crystal & space group & system & theory & remark & result & lab value \\
\hline
trirutile-type magnesium ditantalate & - & Sb at the Ta position (Sb_Ta), 1 in 8 & PBEsol & - & substitution energy 5.13 eV & - \\
Ti3ZnN & P63/mmc & (10-10) surface, 19.6 Å film & OFR2 & - & E_vac − EF 4.28 eV & - \\
Mg4Zn4S3O2SeTe2 & Pmm2 & - & HSE06 & doubtful: it includes the strain energy of another functional's geometry & mixing enthalpy with respect to Pmm2 Zn8S3O2SeTe2 and Pmm2 Mg8S3O2SeTe2 8.091 meV per atom & - \\
Th2Pd2In & P4/mbm & neutral Th on the In site (Th_In), 30-atom cell & HSE06 & - & DOS within ~0.4 eV of EF 0.629 states/eV per atom & - \\
Na2HOBr & P21/m & (010) slab, 3.7 Å film & r2SCAN+D4 & doubtful: this method may have relaxed the cell to another structure than the given one & specific surface energy 0.34 J/m^2 & - \\
ZrAg2In & Fm-3m & (110) slab, 9.5 Å film & r2SCAN & - & DOS within ~0.2 eV of EF 0.631 states/eV per atom & - \\
ScGeTe & P4/nmm & - & AM05 & - & DOS within ~0.2 eV of EF 0.474 states/eV per atom & - \\
HfPtSi2 & Pmn21 & (010) surface, 5.7 Å film & r2SCAN+rVV10 & doubtful: it includes the strain energy of another functional's geometry & specific surface energy 1.74 J/m^2 & - \\
PtPdTe2Se2 & P21/c & (010) surface, 13.0 Å film & PET-MAD-S 1.6 (machine-learned potential) & - & specific surface energy 0.29 J/m^2 & - \\
CuRh2Se4 & I41/amd & Ti at the Rh position (Ti_Rh), 1 in 8 & r2SCAN & - & cell length a 7.295 angstrom; c 10.31 angstrom; ⟨d⟩ from the doped site to its 6 NNs 2.559 angstrom; ΔV_atom/V_atom 0.168 % & - \\
Mg6Bi2N & Fm-3m & - & HSE06 & - & DOS within ~0.2 eV of EF 0.277 states/eV per atom & - \\
La2Cu2O5 & Pbam & (010) slab, 10.4 Å film & r2SCAN & - & E_vac − EF 4.04 eV & - \\
Ca2Mg5Y & I4/mmm & neutral H interstitial defect (H_i), 32-atom cell, from the pure elements & SG4 & doubtful: it includes the strain energy of another functional's geometry & E_form -0.47 eV & - \\
CeIrIn5 & P4/mmm & Sn at the In position (Sn_In) (12-fold site), 1 in 20 & r2SCAN & doubtful: it includes the strain energy of another functional's geometry & substitution energy 0.03 eV & - \\
Ir2BiO6 & P-31m & - & HSE06 & not the ground state & DOS within ~0.2 eV of EF 0.123 states/eV per atom; spin polarisation in the vicinity of the Fermi level -41.48 %; highest spin magnetic moment among all atomic sites 0.703 μ_B & - \\
rutile germanium oxide & P42/mnm & vanadium at the Ge position, 1 in 8 & DD-PBE0 & - & theoretical widest band gap in the vicinity of the Fermi level 4.000 eV; theoretical energy gap between occupied and unoccupied states 4.000 eV; net μ_spin per cell 1 μ_B; highest spin magnetic moment among all atomic sites 0.873 μ_B & undoped GeO2 (rutile, P42/mnm): band gap 4.68 eV \\
PtAu3 & R-3m & - & r2SCAN & - & DOS within ~0.2 eV of EF 0.355 states/eV per atom; average Fermi velocity 9.522 10⁵ m/s & - \\
Cs2AsBr5 & I4mm & K at the Cs position (K_Cs), 1 in 8 & PET-OMat-S (machine-learned potential) & - & substitution energy 0.36 eV & - \\
Y2HfGa2 & - & (100)-oriented film, about 14 Å thick (on the ordered crystal's own axes), with Pb for the outermost Ga & r2SCAN & - & E_vac − EF 3.44 eV & - \\
MgZnO2 & Pmmn & (100) surface, 6.0 Å film & HSE06 & - & theoretical smallest direct gap 2.480 eV & MgZnO2 (alloy, P63mc): band gap 4.5 eV (film) \\
SrLa2 & I4/mmm & (110) slab, 13.2 Å film & r2SCAN+SOC & - & specific surface energy 0.60 J/m^2 & - \\
CoRhTe2Br2 & Pm & - & PBEsol & doubtful & orientationally averaged effective hole mass (harmonic average) 2.407 m_0 & - \\
BeZnSe2 & Pmn21 & (100) surface, 9.5 Å film & HSEsol & - & ionisation energy 6.47 eV & - \\
LiAgGa2S4 & I-4 & Au at the Ag position (Au_Ag), 1 in 4 & SOGGA & doubtful: it includes the strain energy of another functional's geometry & substitution energy 0.56 eV & - \\
Pt2CuAl3 & P4/mmm & - & r2SCAN & - & cell length a 3.110 angstrom; c 8.654 angstrom; crystal density 10.61 g cm⁻³; mean distance to the closest neighbouring atom 2.621 angstrom; average distance between Cu and its 8 nearest neighbours 2.602 angstrom & - \\
ordered Mg0.5Zn0.5Se & Pmc21 & - & r2SCAN & - & ΔHf -1.14 eV atom⁻¹ & - \\
In2ZrTe3 & C2/m & (010) slab, 6.4 Å film & vdW-DF-cx & - & E_vac − EF 4.46 eV & - \\
YScPd2 & Fm-3m & neutral Y on the Sc site (Y_Sc), 32-atom cell, from the pure elements & HSE06 & doubtful: it includes the strain energy of another functional's geometry & E_form 0.03 eV & - \\
Ca2Au4Zn3Sn & P-4m2 & neutral Ca on the Zn site (Ca_Zn) (5-fold site), 30-atom cell, from the pure elements & LDA & doubtful: it includes the strain energy of another functional's geometry & E_form 0.19 eV & - \\
ZrNbSe2Te2 & P2/m & - & LAK & - & DOS within ~0.4 eV of EF 0.501 states/eV per atom & - \\
HfCuZn & P-6m2 & (11-20) slab, 8.6 Å film & MACE-MPA-0 (machine-learned potential) & - & specific surface energy 1.55 J/m^2 & - \\
Sr2PdCuAs2 & P-6m2 & neutral Cu on the Pd site (Cu_Pd), 24-atom cell, from the pure elements & r2SCAN & doubtful & E_form 0.39 eV & - \\